Simulation summary

Measurements on unstrained KZnF3 (Pm-3m) find a highest zone-centre phonon of 408.1 cm⁻¹ (single crystal, infrared reflectivity at room temperature). When cubic potassium zinc fluoride (+2.4% biaxial (110) strain at constant perpendicular cell length) is calculated with PBEsol (remark: without LO-TO splitting), the highest zone-center phonon is 386 cm-1.
When P4 Rb4 Ti1 Zr1 [#23] is calculated with PBEsol (remark: without LO-TO splitting), the highest zone-center phonon is 386 cm-1.
When Cr1 N4 Nb1 Ti2 [#119] is calculated with PET-OMat-S (machine-learned potential) (remark: without LO-TO splitting), the highest zone-center phonon is 572 cm-1.
When H4CrNBr3 [P63] is calculated with PET-OMat-S (machine-learned potential) (remark: without LO-TO splitting), the highest zone-center phonon is 3315 cm-1.
We ran PET-OMat-S (machine-learned potential) on Cu9 Fe1 Zn2 [#123] (remark: without LO-TO splitting) and found that its highest zone-center phonon is 247 cm-1.
We ran PBEsol on Pd1 Se2 Ti6 [#189] (remark: without LO-TO splitting) and found that its highest zone-center phonon is 311 cm-1.
When Ag2 S2 Sr1 [#139] is calculated with optB88-vdW (remark: without LO-TO splitting), the highest zone-center phonon is 265 cm-1.
We ran MACE-MPA-0 (machine-learned potential) on Ru2Cu7 [Immm] (remark: without LO-TO splitting) and found that its highest zone-center phonon is 215 cm-1.